Calculated properties

formula & space group & functional & result & lab value \\
\hline
KTiF$_{4}$ & Pnma & r2SCAN+U & average Bader volume per K atom 19.2 Å³; average Bader volume per Ti atom 8.1 Å³; average Bader volume per F atom 15.7 Å³ & - \\
HfZn2Ga2 & Cmcm & r2SCAN & 5d orbital population per Hf atom (occupied states) 3.5; centre of gravity of the occupied Hf 5d states with respect to the Fermi energy -2.34 eV; 3d orbital population per Zn atom (occupied states) 10; centre of gravity of the occupied Zn 3d states with respect to the Fermi energy -7.82 eV; 4s orbital population per Ga atom (occupied states) 1.1; centre of gravity of the occupied Ga 4s states with respect to the Fermi energy -6.36 eV & - \\
Mg8NiAu2 & C2/m & r2SCAN & average Bader volume per Mg atom 7.6 Å³; average Bader volume per Ni atom 49.9 Å³; average Bader volume per Au atom 48.5 Å³ & - \\
SrPd3CuB & P6/mmm & r2SCAN & spectral extent of optical hyperbolicity 0.00 eV; mean imaginary part of the interband dielectric function from 800 to 2500 nm 25 & - \\
Ra$_{2}$CdAs$_{2}$ & Cmc2$_{1}$ & r2SCAN+rVV10 & average Bader volume per Ra atom 34.2 Å³; average Bader volume per Cd atom 24.5 Å³; average Bader volume per As atom 40.2 Å³ & - \\
K$_{2}$NaNiF$_{6}$ & I4/mmm & r2SCAN+U & average Bader charge of K 0.90 e; average Bader charge of Na 0.90 e; average Bader charge of Ni 1.74 e; average Bader charge of F -0.74 e & - \\
CoGaGe & Pnma & r2SCAN & perceptual lightness L* 73; CIELAB a* 1; CIELAB b* 2; CIELAB chroma C* 3 & - \\
Ru$_{2}$GaGe & P4/mmm & r2SCAN & 4d orbital population per Ru atom (occupied states) 7.5; centre of gravity of the occupied Ru 4d states with respect to the Fermi energy -2.28 eV; 4s orbital population per Ga atom (occupied states) 1.0; centre of gravity of the occupied Ga 4s states with respect to the Fermi energy -7.54 eV; 4p orbital population per Ga atom (occupied states) 2.0; centre of gravity of the occupied Ga 4p states with respect to the Fermi energy -4.15 eV & - \\
KAc(NH$_{2}$)$_{4}$ & C2/c & r2SCAN & 2p orbital population per N atom (occupied states) 4.3; occupied N 2p band center relative to the valence band maximum -2.69 eV; 1s orbital population per H atom (occupied states) 0.4; occupied H 1s band center relative to the valence band maximum -5.63 eV & - \\
NiPtSb4 & P2/m & r2SCAN & stiffness matrix element C$_{46}$ 4.4 GPa & - \\
Sr$_{2}$MnMoO$_{6}$ & I4/m & HSE06 & max abs(m) in Mn atomic spheres 4.16 μB & Sr2MnMoO6 (P21/c): ordered moment 4.17 μB (for Mn, 1.8 K, neutron powder diffraction) \\
AmIF & P4/nmm & r2SCAN+rVV10 & stiffness matrix element C$_{11}$ 71.7 GPa; stiffness matrix element C$_{12}$ 22.9 GPa; stiffness matrix element C$_{13}$ 23.2 GPa; stiffness matrix element C$_{33}$ 18.9 GPa; stiffness matrix element C$_{44}$ 23.3 GPa; stiffness matrix element C$_{66}$ 27.2 GPa & - \\
Cu3InO6 & Cmmm & r2SCAN & 2p orbital population per O atom (occupied states) 4.9; occupied O 2p band center relative to the valence band maximum -3.30 eV & - \\
Sr$_{3}$In$_{2}$N$_{4}$ & C2/c & HSE06 & calculated min. direct gap 1.76 eV; bandgap calculated with spin–orbit coupling (SOC) 1.76 eV & - \\
C$_{8}$H$_{18}$BBr$_{2}$NO$_{2}$ & P$\bar{1}$ & r2SCAN+rVV10 & average Bader volume per C atom 8.6 Å³; average Bader volume per H atom 6.5 Å³; average Bader volume per B atom 2.9 Å³; average Bader volume per O atom 14.9 Å³; average Bader volume per N atom 8.3 Å³; average Bader volume per Br atom 36.8 Å³ & - \\
monoclinic UCs2I4Cl2 & C2/m, No. 12 & r2SCAN+U & μ_0M_s 0.059 T & - \\